Computed values

PBEsol+D3(BJ) run on RbLiSe (P4/nmm, No. 129), neutral lithium-on-selenium antisite defect (Li_Se), supercell size: 24 atoms finished: total spin moment ms of the cell = 1 Bohr magnetons, maximum local spin moment = 0.109 Bohr magnetons
HSE06 run on MnAl2 (Fddd), (010) surface, 9.8 Å film finished: computed energy band gap = 0.00 eV
r2SCAN+D3(BJ) run on aluminum arsenide (P4₂/mnm, No. 136), silicon-on-arsenic substitution (Si_As), 1 in every 16 substituted finished: computed max. energy gap near EF = 1.502 eV, computed ε(lowest unoccupied) − ε(highest occupied) = 0.000 eV [experiment: undoped AlAs (F-43m): band gap = 2.2 eV (0 K)]
LDA run on monoclinic barium bismuthate (C2/m, No. 12) finished: volume = 16.2 A^3/atom [experiment: volume = 16.42 Å³/atom (diffraction)]